Within PBE, ReCl3 in R-3m (remark: it relaxed far from the starting structure) is found to have a length of lattice vector a of 10.339 Å and a cell length c of 24.894 Å. In experiments on it, a = 10.33, c = 20.36 Å (single crystal, high-temperature form, hexagonal axes, X-ray diffraction).
sulvanite Cu3VS4 in P-43m was studied in optB86b-vdW, where its volume per atom equals 19.2 Å^3/atom. When it is measured, the volume is 19.59 Å³/atom (diffraction).
Within vdW-DF2, PbBrF in P4/nmm is found to have a compression modulus of 33 GPa.
Within LAK, monoclinic Cu2GeS3 is found to have a shear modulus of a randomly oriented polycrystal of 37.9 GPa, an isotropic Young's modulus of 97.1 GPa, an isotropic Poisson's ratio of 0.282, an elastic constant C11 of 141 GPa, an elastic constant C12 of 46.0 GPa and an elastic constant C13 of 39.5 GPa.